| crystal | symmetry | system | theory | remark | ω_max(Γ) [1/cm] | experimental value |
|---|---|---|---|---|---|---|
| Ti3N4 | C2/m | - | DFT (LDA) | without LO-TO splitting | 786 | - |
| rhombohedral Ba2BiSbO6 | No. 148 | -1% biaxial strain in the (0001) plane | DFT (PBEsol) | without LO-TO splitting | 669 | - |
| c-Zr3N4 | I-43d | -0.5% biaxial strain in the (110) plane | hybrid DFT (HSE06) | without LO-TO splitting | 690 | - |
| cubic ZnTiF6 | No. 225 | - | DFT (PBEsol) | without LO-TO splitting | 668 | - |
| trigonal Pb2ZnSSe2 | No. 164 | on the lattice of Pb2SnSSe2 | DFT (PBEsol) | without LO-TO splitting | 186 | - |
| tetragonal Cs4In4PoTe3 | No. 107 | - | DFT (r2SCAN) | without LO-TO splitting | 103 | - |
| cubic ordered Ba0.25Sr0.75O | No. 221 | -2% biaxial strain in the (001) plane | rigid-ion Morse (force field) | without LO-TO splitting | 481 | - |
| MnP-type WP | Pnma | -2% biaxial strain in the (010) plane | DFT (r2SCAN) | without LO-TO splitting | 448 | - |
| Ta2WCN2 | Pm | - | PET-OMAD-S (machine-learned potential) | without LO-TO splitting | 756 | - |
| L12 TiPd3 | No. 221 | +1.5% biaxial strain in the (111) plane, other dimensions held | DFT (PBEsol) | without LO-TO splitting | 209 | - |
| rhombohedral SnSb2Te4 | No. 166 | -1.5% uniaxial strain along [1-100] | rVV10 | without LO-TO splitting | 155 | unstrained SnSb2Te4 (R-3m): highest zone-centre phonon = 160.9 cm⁻¹ (Raman scattering) |
| Zr2Te3SeCl4 | Cm | - | hybrid DFT (HSE06) | without LO-TO splitting | 287 | - |
| monoclinic NaSbS2 | No. 15 | - | DFT (PBEsol) | without LO-TO splitting | 273 | - |
| CsZnP | P63/mmc | - | PET-OMat-S (machine-learned potential) | without LO-TO splitting | 290 | - |
| Hf5BN4 | I4/m | - | hybrid DFT (HSE06) | without LO-TO splitting | 695 | - |
| tetragonal CaIr2Ge2 | No. 139 | - | MACE-MPA-0 (machine-learned potential) | without LO-TO splitting | 236 | - |
| trigonal LaMnSbO6 | No. 149 | -2% biaxial strain in the (10-10) plane | DFT (PBEsol) | without LO-TO splitting | 685 | - |
| hexagonal Ag3Cu2In | No. 187 | - | DFT (PBEsol) | without LO-TO splitting | 212 | - |
| orthorhombic Nb3MoRu2 | No. 65 | -0.75% biaxial strain in the (001) plane | DFT (PBEsol) | without LO-TO splitting | 261 | - |
| 3R-TaS2 | No. 160 | +2% biaxial strain in the (0001) plane, other dimensions held | HSE06+D3(BJ) | without LO-TO splitting | 417 | unstrained TaS2 (2H, P63/mmc): highest zone-centre phonon = 400 cm⁻¹ (Raman spectroscopy) |
| trigonal Mg2ZrN2 | No. 164 | -3% uniaxial strain along [0001] | PET-OMat-S (machine-learned potential) | without LO-TO splitting | 474 | - |
| CdO | R3m | +1% uniaxial strain along [0001] | DFT (PBEsol) | without LO-TO splitting | 450 | unstrained CdO (rocksalt, Fm-3m): highest zone-centre phonon = 262 cm⁻¹ (infrared measurements) |
| tetragonal In6PAs5 | No. 115 | - | PET-MAD-S 1.6 (machine-learned potential) | without LO-TO splitting | 302 | - |
| AuPS2 | Pm | +2% biaxial strain in the (100) plane | PET-MAD-S 1.6+D3(BJ) (machine-learned potential) | without LO-TO splitting | 552 | - |
| tetragonal ordered Ba0.5Ca0.5Au | No. 123 | - | DFT (PBEsol) | without LO-TO splitting | 180 | - |
| rhombohedral NaZnCl3 | No. 148 | on the lattice of NaMnCl3 | DFT (r2SCAN) | without LO-TO splitting | 249 | - |
| monoclinic Tl2SnZn2Te4 | No. 12 | - | DFT (PBEsol) | without LO-TO splitting | 177 | - |
| C3Si5Ge8 | R3m | - | PET-OMAD-S (machine-learned potential) | without LO-TO splitting | 636 | - |
| orthorhombic ordered Rb0.75Na0.25I | No. 65 | - | DFT (r2SCAN) | without LO-TO splitting | 107 | - |
| rhombohedral BeMg3S3Se | No. 160 | - | DFT (PBEsol) | without LO-TO splitting | 598 | - |
| cubic ordered RbCl0.25Br0.75 | No. 221 | +1.2% uniaxial strain along [110] | hybrid DFT (HSE06) | without LO-TO splitting | 92 | - |
| tetragonal Pt8NiPd | No. 83 | +1.6% biaxial strain in the (001) plane, other dimensions held | CHGNet 0.3.0 (machine-learned potential) | without LO-TO splitting | 142 | - |